Simulation summary

Mo2Ru7Co3 in Pm, +6.75% shear strain between [100] and [010] by SevenNet-0 (machine-learned potential) -> energy relative to the unstrained cell 4.650 meV/atom, shear stress 1.782 GPa
LiGeBiSe3 in P3m1 by GAM -> computed smallest direct gap 1.456 eV
ScAlO3 in R-3c by DFT-PBEsol -> hole mass (harmonic mean over directions) 0.912 m_e
PuIn2 in Fd-3m by DFT-HSE06 -> volume 25.6 Å³ per atom
ZrS2 in P63mc, under biaxial strain of +0.5% in the (0001) plane by r2SCAN+D3(BJ) -> hole mass (harmonic mean over directions) 0.850 m_e, energy relative to the unstrained cell 0.537 meV/atom, mean in-plane stress, positive in tension 0.814 GPa
V2MoO8 in Cmm2, uniaxial strain ε = -0.75% along [100] by DFT-r2SCAN -> volume 13.0 Å³ per atom [expt.: unstrained V2MoO8 (Cmm2): volume 13.18 Å³/atom (diffraction)]
Ir2SnPb7 in Cm, +1.5% biaxial strain parallel to (001), zero out-of-plane strain by DFT-PBEsol -> computed band gap 0.00 eV
HfFeMg4 in F-43m by PBEsol+SOC (remark: not the ground state) -> density of states within about 0.2 eV of the Fermi level 0.675 states/eV per atom, largest spin moment on one atom 2.568 μB, largest orbital moment on one atom, in size 0.137 μB
Cu3PSe4 in I-42m by PET-OMAD-S (machine-learned potential) -> bulk modulus 74 GPa
Sr4TeSe3 in Imma by DFT-r2SCAN -> computed band gap 2.43 eV
C4MnNS5 in C2/c, at 4 GPa by DFT-HSE06 (remark: doubtful) -> mean electron effective mass 3.02 electron masses
BaLi4As2 in R-3m, cell parameters taken from BaLi4Sb2 by DFT-r2SCAN -> hole mass (harmonic mean over directions) 0.397 m_e
Ru4CuAl5 in P4/mmm, +3% uniaxial strain along [100] by DFT-r2SCAN -> computed band gap 0.00 eV
Cs2RuCl5Br in I4mm, -1.5% uniaxial strain along [100] by DFT-r2SCAN -> density of states within about 0.2 eV of the Fermi level 0.551 states/eV per atom, spin polarisation near the Fermi level -100 %, largest spin moment on one atom 1.506 μB, energy relative to the unstrained cell 0.602 meV/atom, uniaxial stress, positive in tension -0.322 GPa
ZrTa3Zn2 in Fmm2 by PET-OMAD-S (machine-learned potential) -> volume 16.8 Å³ per atom
Ti5Fe4Au in P4/mmm by DFT-HSE06 -> computed band gap 0.00 eV